Simulation summary

NaAu3ZrSe4 [P-43m] by HSE06 hybrid DFT → calculated minimum vertical band gap 1.206 eV
BaPbF2Br2 [#99] by HSE06 hybrid DFT → calculated VBM–CBM gap 4.36 eV
MgY2SiO6 [#87] by SevenNet-0 (machine-learned potential) (remark: without LO-TO splitting) → ω_max(Γ) 796 cm-1
Mg3BN3 (magnesium boron nitride) [#176], at 9 gigapascals by PET-OMAD-S (machine-learned potential) → volume 9.5 Å3/atom; vs experiment: Mg3BN3 (P63/mmc) at ambient pressure: volume = 12.46 Å³/atom (diffraction)